Simulation summary

1. cubic manganese scandium sulfide Mn$_7$ScS$_8$ (Fm$\bar{3}$m): DFT (r2SCAN) cell volume per atom 17 Å3/atom
2. monoclinic copper aluminum oxide Cu$_3$AlO$_6$ (P2/m): DFT (r2SCAN) cell volume per atom 10 Å3/atom
3. orthorhombic magnesium platinum telluride Mg$_3$Pt$_3$Te$_4$ (Cmmm), no spin: DFT (r2SCAN) cell volume per atom 26 Å3/atom
4. triclinic copper vanadium oxide Cu$_2$VO$_5$ (P$\bar{1}$): DFT (r2SCAN) cell volume per atom 11 Å3/atom
5. orthorhombic potassium cobalt telluride KCo$_2$Te$_2$ (Cmmm): DFT (r2SCAN) cell volume per atom 25 Å3/atom
6. cubic samarium nitride SmN (Fm$\bar{3}$m): DFT (r2SCAN) cell volume per atom 16 Å3/atom; vs experimental value: volume 16.08 Å³/atom (diffraction)
7. orthorhombic scandium telluride Sc$_2$Te$_3$ (Pbcn), no spin: r²SCAN+rVV10 cell volume per atom 30 Å3/atom; vs experimental value: Sc2Te3 (Fddd): volume 29.41 Å³/atom (298 K, diffraction)
8. monoclinic Hf$_3$O$_4$H$_4$ (P2$_1$/m): DFT (r2SCAN) cell volume per atom 9 Å3/atom
9. triclinic MnAlO$_2$(BO$_3$) (P$\bar{1}$): r²SCAN+U cell volume per atom 8 Å3/atom
10. trigonal nickel rhenium oxide NiRe$_2$O$_8$ (P$\bar{3}$m1): r²SCAN+U cell volume per atom 16 Å3/atom
11. orthorhombic Mn$_2$SiO$_4$ (Fddd): r²SCAN+U+rVV10 cell volume per atom 11 Å3/atom; vs experimental value: Mn2SiO4 (Pnma): volume 11.61 Å³/atom (diffraction)
12. monoclinic LaSbS (P2$_1$/m): r²SCAN+rVV10 cell volume per atom 26 Å3/atom
13. triclinic barium calcium oxide BaCa$_2$O$_3$ (P1): DFT (r2SCAN) cell volume per atom 17 Å3/atom
14. triclinic silver gallium arsenide AgGa$_2$As (P1): r²SCAN+rVV10 cell volume per atom 20 Å3/atom
15. Mn3O2(SO4) (R3): r²SCAN+U cell volume per atom 15 Å3/atom
16. orthorhombic yttrium indium nitride YIn$_2$N$_3$ (Cmc2$_1$): DFT (r2SCAN) cell volume per atom 16 Å3/atom